DFT results

Crystal, Space group, Case, Method, Remark, Result, measured
Ru2GeSi, P21, "[010] axis strained by +1.5%, remaining dimensions unchanged", HSE06, "doubtful: the step to a band edge, which was taken from another method's bands, may not hold here", calculated min. direct gap 0.700 eV, "unstrained RuSi0.5Ge0.5 (alloy, P213): band gap 0.2 eV (electrical transport)"
Ga2Pb, P-3m1, -, PBEsol+D3(BJ), -, calculated energy gap 0.00 eV, -
BaSrHfPbO6, P42/mmc, -, PBEsol, without LO-TO splitting, highest-frequency Γ mode without LO–TO splitting 779 cm^-1, -
W2MoS3Se3, -, "two-dimensional (2D) nanosheet, uniaxial ΔL/L0 = +2.4% along the in-plane direction orthogonal to a shortest lattice vector", GFN1-xTB (tight binding), -, energy relative to the unstrained structure 5.129 meV/atom; uniaxial stress (tension positive) 2.164 N/m, -
In3AlN4, P3m1, -, GFN1-xTB (tight binding), -, bulk modulus K 80 GPa, -
rock salt cesium chloride, Fm-3m, under 4 GPa pressure, PET-MAD-S 1.6+D3(BJ) (machine-learned potential), -, atomic volume 35.2 Å^3/atom, CsCl (Fm-3m) at ambient pressure: volume 43.24 Å³/atom (diffraction)
Mg3ZnSSe3, R3m, -, LDA, doubtful: it includes the strain energy of another functional's geometry, ΔEf -1.13 eV/atom, -
iron (Fe), Fm-3m, -, PBEsol, doubtful, D(E) averaged from about 0.2 eV below to about 0.2 eV above EF 1.626 states/eV per atom; average vF 3.751 10⁵ m/s; GH 192.0 GPa; E_VRH 480.0 GPa; stiffness matrix element C11 473.4 GPa; stiffness matrix element C12 243.5 GPa, "Fe (Im-3m): shear modulus 83 GPa (298 K), Young's modulus 210 GPa (welded)"
Co5Cu, P-3m1, "+1.6% biaxial strain in the (0001) plane, other dimensions held", PBE, -, D(E) averaged from about 0.2 eV below to about 0.2 eV above EF 1.086 states/eV per atom; spin polarization near EF -70.66 %; largest local magnetic moment (spin contribution) 1.690 μB; average in-plane stress (tensile positive) 6.958 GPa, -
LuGaYN3, Imm2, under 12 GPa pressure, PBE, -, average electron effective mass 0.32 m_e, -
Ba4AlFeNb2O12, Amm2, +3% uniaxial strain along [010], PBEsol+U, -, calculated energy gap 0.60 eV, -
W2GeSi3, Amm2, +3% biaxial strain in the (100) plane, PBEsol, -, maximum distance from W to its first-shell neighbors 2.812 angstrom; strain perpendicular to the (100) plane -1.048 %, -
NiCdGe8, C222, -, r²SCAN, -, D(E) averaged from about 0.2 eV below to about 0.2 eV above EF 0.370 states/eV per atom, -
Ru3HgC, Pm-3m, uniaxial strain ε = -1% along [110], rev-vdW-DF2, -, D(E) averaged from about 0.2 eV below to about 0.2 eV above EF 1.353 states/eV per atom, -
Hf2TiNbN4, R3m, -1% biaxial strain in the (0001) plane, PBEsol, -, a-axis lattice constant 3.077 angstrom; cell length c 30.76 angstrom; crystal density 10.94 g cm⁻³; mean nearest-neighbour distance 2.176 angstrom; smallest first-neighbour distance of niobium 2.198 angstrom; maximum distance from Nb to its first-shell neighbors 2.211 angstrom, -
Cu4SnSiO8, P2/m, +1.5% biaxial strain in the (001) plane, PET-OMat-S (machine-learned potential), -, atomic volume 10.7 Å^3/atom, -